Task: estimate the DFT-r2SCAN result for a neutral H interstitial in Al6P5As (space group Pmm2) (24-atom cell, from the pure elements) (remark: doubtful: it includes the strain energy of another functional's geometry).
Answer: formation enthalpy 2.06 eV

Q: What does LAK give for vanadium on the silicon site (site 3 of 4) in orthorhombic ordered Sn0.1875Si0.3125Ge0.5 (space group No. 25) (1 of 10 replaced) (remark: doubtful: the moment doesn't fit the electron count, so bands are partly filled on this k-mesh)?
A: The calculated largest energy gap near the Fermi level is 0.443 eV and the calculated E_gap (HOMO-LUMO) is 0.000 eV.

Task: estimate the DFT-PBEsol result for monoclinic ordered Hf0.5Ti0.5Si2 (0 0 1) (space group No. 13) (8.4 Å thick film).
Answer: average nearest-neighbor distance 2.514 Å, film thickness t from the outermost nuclear positions 7.702 Å and closest atom–atom distance 2.451 Å

Q: What does HSE06@PBE give for the (10-10) surface of wurtzite InP (space group P63mc) (7.2 Å film)?
A: The calculated lowest direct bandgap is 1.833 eV.
In the lab, InP (P63mc) shows a band gap of 1.42 eV (nanostructure, 300 K, photoluminescence).